Computed values

NbRhCo2 [P4/mmm, #123] | DFT (LDA) | ΔH_f -0.35 eV atom⁻¹
AgAlSSe [I2_12_12_1, #24] | SG4 | atomic volume 22.2 A^3/atom
KSO4 [P-1, #2] | DFT-r2SCAN | ΔH_f -1.59 eV atom⁻¹; vs experimental value: formation enthalpy = -1918 kJ/mol for K2S2O8 (triclinic, 298 K)
Hf2Pd [I4/mmm, #139] | DFT-PBEsol | bulk modulus B 150 GPa
TaMoCoPt [P-1] | PBEsol+DMFT | maximum dynamically screened moment of a d shell in the paramagnetic state 0.215 μ_B | highest instantaneous on-site magnetic moment of the d electrons 1.745 μ_B | quasiparticle mass enhancement factor m*/m_b 1.245
MgFeO4 [Pnc2, #30], using the MgRuO4 cell parameters | DFT-PBEsol | wavenumber of the lowest-lying optical phonon at the Brillouin zone centre (negative if imaginary) 107.3 cm-1
KGaSnS4 [I-4, #82] | DFT-r2SCAN | atomic volume 28.4 A^3/atom
Hf2NiGa [P4/mmm, #123] | r²SCAN+rVV10 | ΔH_f -0.39 eV atom⁻¹
CoCuAl5 [Cm, #8] | DFT-r2SCAN | atomic volume 13.9 A^3/atom
NbSe2 [R-3m, #166] | r²SCAN+D3(BJ) (remark: doubtful) | cell length c 19.25 Å
Ta4Nb2Mo [Cmmm] | DFT-HSE06 | atomic volume 18.0 A^3/atom
α-SrSiO3 [C2/c, #15], biaxially strained by -1.6% in the (100) plane | DFT-r2SCAN | atomic volume 14.6 A^3/atom; vs experimental value: unstrained SrSiO3 (C2/c): volume = 14.87 Å³/atom (293 K, diffraction)